Computed values

At the DFT (PBE) level, L12 ScAl3 in Pm-3m shows a lattice constant a of 4.106 angstrom, a crystallographic density Dx of 3.019 g/cm3 and an average nearest-neighbor distance of 2.904 angstrom. In the lab, ScAl3 (Pm-3m) shows a = 4.103 Å (L12 ordered cubic, 300 K) and a density of 3.032 g/cm³ (X-ray density).

At the DFT (PBEsol) level, Mg2SnZnO4 in I4mm, tetragonal shows a lattice constant a of 3.079 angstrom, a unit cell dimension c of 19.66 angstrom, a crystallographic density Dx of 5.287 g/cm3, an average nearest-neighbor distance of 2.072 angstrom, a minimum first-shell coordination distance d_min of Zn of 1.972 angstrom and a maximum distance from Zn to its first-shell neighbors of 2.186 angstrom.

At the DFT (PBEsol) level, SnGe in R3m, rhombohedral shows a lattice constant a of 4.317 angstrom, a unit cell dimension c of 53.33 angstrom, a crystallographic density Dx of 5.536 g/cm3 and an average nearest-neighbor distance of 2.596 angstrom.

At the rVV10 level, ScGe2GaSe5 in P3m1 shows a lattice constant a of 3.938 angstrom, a unit cell dimension c of 15.89 angstrom, a crystallographic density Dx of 5.095 g/cm3 and an average nearest-neighbor distance of 2.706 angstrom.

At the DFT (PBE) level, MgCu2SiO4 in P-3m1, trigonal (at 6 GPa) shows a lattice constant a of 2.900 angstrom, a unit cell dimension c of 11.58 angstrom, a crystallographic density Dx of 4.796 g/cm3, an average nearest-neighbor distance of 1.841 angstrom, a minimum first-shell coordination distance d_min of Mg of 2.009 angstrom and a maximum distance from Mg to its first-shell neighbors of 2.009 angstrom.

According to PBE+U, Eu2CdAs2 in Cmc21 has a lattice constant a of 4.461 angstrom, a lattice constant b of 16.91 angstrom and a unit cell dimension c of 7.605 angstrom. As measured, it has a = 4.442, b = 16.847, c = 7.498 Å (single crystal, single-crystal X-ray diffraction, on the paper's own axes).

At the PBE+D3(BJ) level, Ga2TeSe in P-6m2 shows a lattice constant a of 3.939 angstrom, a unit cell dimension c of 16.19 angstrom, a crystallographic density Dx of 5.282 g/cm3, an average nearest-neighbor distance of 2.512 angstrom, a minimum first-shell coordination distance d_min of Se of 2.527 angstrom and a maximum distance from Se to its first-shell neighbors of 2.527 angstrom.

At the DFT (PBEsol) level, Pd7Se2 in P21/c, monoclinic (-2.4% biaxial strain in the (010) plane) shows a lattice constant a of 5.397 angstrom, a lattice constant b of 5.525 angstrom, a unit cell dimension c of 9.131 angstrom, a crystallographic density Dx of 11.04 g/cm3, an average nearest-neighbor distance of 2.463 angstrom and a minimum first-shell coordination distance d_min of Se of 2.437 angstrom. As measured, Pd7Se2 (P21/c) has a = 5.495, b = 5.37, c = 9.441 Å (diffraction, on the paper's own axes).

According to DFT (PBEsol), Ge5Sn in I-4m2, tetragonal (+1.5% uniaxial strain along [001]) has a lattice constant a of 4.102 angstrom, a unit cell dimension c of 17.79 angstrom, a crystallographic density Dx of 5.348 g/cm3, an average nearest-neighbor distance of 2.510 angstrom, a minimum first-shell coordination distance d_min of Sn of 2.613 angstrom and a maximum distance from Sn to its first-shell neighbors of 2.613 angstrom.

According to PBE+D3(BJ), In3GaTe2Se2 in P3m1, trigonal (+3% biaxial strain in the (0001) plane) has a lattice constant a of 4.253 angstrom, a unit cell dimension c of 16.32 angstrom, a crystallographic density Dx of 5.374 g/cm3, an average nearest-neighbor distance of 2.710 angstrom, a minimum first-shell coordination distance d_min of Ga of 2.626 angstrom and a maximum distance from Ga to its first-shell neighbors of 2.731 angstrom.

According to DFT (PBEsol), In2BAs3 in P3m1, trigonal (+1% uniaxial strain along [0001]) has a lattice constant a of 3.983 angstrom, a unit cell dimension c of 10.14 angstrom, a crystallographic density Dx of 5.546 g/cm3, an average nearest-neighbor distance of 2.360 angstrom, a minimum first-shell coordination distance d_min of In of 2.556 angstrom and a maximum distance from In to its first-shell neighbors of 2.636 angstrom.

At the DFT (PBE) level, PbTiO3 in Amm2 shows a lattice constant a of 3.909 angstrom, a lattice constant b of 5.690 angstrom, a unit cell dimension c of 5.846 angstrom, a crystallographic density Dx of 7.740 g/cm3 and an average nearest-neighbor distance of 1.984 angstrom. As measured, PbTiO3 (P4mm) has a density of 7.72 g/cm³ (ceramic).

According to DFT (PBE), TlGa2P3 in I-4m2, tetragonal has a lattice constant a of 4.012 angstrom, a unit cell dimension c of 17.25 angstrom, a crystallographic density Dx of 5.222 g/cm3 and an average nearest-neighbor distance of 2.436 angstrom.

According to DFT (PBE), Si2N2O in Cmc21, orthorhombic (-2% uniaxial strain along [100]) has a lattice constant a of 8.787 angstrom, a lattice constant b of 5.581 angstrom, a unit cell dimension c of 4.908 angstrom, a crystallographic density Dx of 2.765 g/cm3, an average nearest-neighbor distance of 1.671 angstrom and a minimum first-shell coordination distance d_min of O of 1.631 angstrom. Measurements on Si2N2O (Cmc21) find a = 8.843, b = 5.473, c = 4.835 Å (on the paper's own axes). Measurements on unstrained Si2N2O (orthorhombic, Cmc21) find a density of 2.81 g/cm³ (theoretical (full) density).

At the PBE+U level, Li2Mn2Al2O7 in P-31c shows a lattice constant a of 4.984 angstrom and a unit cell dimension c of 16.43 angstrom.

At the rVV10 level, WMoP2Cl2 in P-6m2, hexagonal shows a lattice constant a of 3.105 angstrom, a unit cell dimension c of 13.29 angstrom, a crystallographic density Dx of 6.173 g/cm3 and an average nearest-neighbor distance of 2.534 angstrom.

At the DFT (PBEsol) level, In2GaAl2P5 in Cm, monoclinic shows a lattice constant a of 13.18 angstrom, a lattice constant b of 3.972 angstrom, a unit cell dimension c of 9.747 angstrom, a crystallographic density Dx of 3.799 g/cm3, an average nearest-neighbor distance of 2.397 angstrom and a β angle of the conventional unit cell of 119.5 deg.

According to DFT (PBEsol), C14 Laves phase TiFe2 (+3% uniaxial strain along [11-20]) has a lattice constant a of 4.634 angstrom, a unit cell dimension c of 7.567 angstrom, a crystallographic density Dx of 7.386 g/cm3, an average nearest-neighbor distance of 2.411 angstrom, a minimum first-shell coordination distance d_min of Fe of 2.253 angstrom and a maximum distance from Fe to its first-shell neighbors of 2.448 angstrom. As measured, unstrained TiFe2 (P63/mmc) has a = 4.8, c = 7.78 Å.

At the DFT (PBEsol) level, C in Fd-3m shows a lattice constant a of 3.559 angstrom, a crystallographic density Dx of 3.541 g/cm3, an average nearest-neighbor distance of 1.541 angstrom, a minimum first-shell coordination distance d_min of C of 1.541 angstrom and a maximum distance from C to its first-shell neighbors of 1.541 angstrom. As measured, it has a = 3.56 Å (diamond, 298 K) and a density of 3.51 g/cm³ (diamond, 298 K, type I).

According to DFT (PBEsol), CuGaW2O8 in P2, monoclinic has a lattice constant a of 4.598 angstrom, a lattice constant b of 5.635 angstrom, a unit cell dimension c of 4.923 angstrom, a crystallographic density Dx of 8.188 g/cm3, an average nearest-neighbor distance of 1.883 angstrom and a β angle of the conventional unit cell of 90.68 deg.

According to DFT (PBE), Sc2GeSiO7 in Cm (at 4 GPa) has a lattice constant a of 6.502 angstrom, a lattice constant b of 8.605 angstrom, a unit cell dimension c of 4.824 angstrom, a crystallographic density Dx of 3.811 g/cm3, an average nearest-neighbor distance of 1.755 angstrom and a minimum first-shell coordination distance d_min of O of 1.610 angstrom.

According to DFT (r2SCAN), ZrTi3Si2Ge2 in Pm, monoclinic (+0.8% biaxial strain in the (010) plane) has a lattice constant a of 5.185 angstrom, a lattice constant b of 3.659 angstrom, a unit cell dimension c of 7.334 angstrom, a crystallographic density Dx of 5.558 g/cm3, an average nearest-neighbor distance of 2.556 angstrom and a minimum first-shell coordination distance d_min of Zr of 2.667 angstrom.

According to DFT (PBE), zinkosite (ZnSO4) (-2% biaxial strain in the (100) plane) has a lattice constant a of 8.820 angstrom, a lattice constant b of 6.698 angstrom, a unit cell dimension c of 4.748 angstrom, a crystallographic density Dx of 3.823 g/cm3, an average nearest-neighbor distance of 1.571 angstrom and a minimum first-shell coordination distance d_min of Zn of 1.990 angstrom. Experiment gives ZnSO4 (Pnma) a = 8.588, b = 6.74, c = 4.77 Å (298 K, X-ray powder diffraction, on the paper's own axes). Experiment gives unstrained ZnSO4 (orthorhombic, Pnma) a density of 3.8 g/cm³ (298 K).

At the DFT (r2SCAN) level, SnSiO4 in Pc, monoclinic (+1.5% biaxial strain in the (001) plane) shows a lattice constant a of 5.315 angstrom, a lattice constant b of 5.383 angstrom, a unit cell dimension c of 9.079 angstrom, a crystallographic density Dx of 3.323 g/cm3, an average nearest-neighbor distance of 1.677 angstrom and a minimum first-shell coordination distance d_min of O of 1.624 angstrom.